Computed values

CuF$_4$Na$_2$ (P2$_1$/c), uniaxially strained by +1% along [010] by PBE => atomic volume 13.0 Å³ per atom; vs experiment: unstrained CuF4Na2 (P21/c): volume 12.26 Å³/atom (diffraction)
Ga6N3P2As (P3m1), +1.2% biaxial strain in the (0001) plane by PBEsol => DOS within ~0.4 eV of E$_F$ 0.077 states/eV per atom, strain energy E$_s$ 2.832 meV atom⁻¹, mean biaxial stress (tension positive) 2.455 GPa
wurtzite CdO by PBEsol => atomic volume 16.2 Å³ per atom; vs experiment: CdO (Fm-3m): volume 12.95 Å³/atom (diffraction)
B4N3P (Cm), +0.75% biaxial strain in the (001) plane by PBE => m$_e$* 0.44 m_e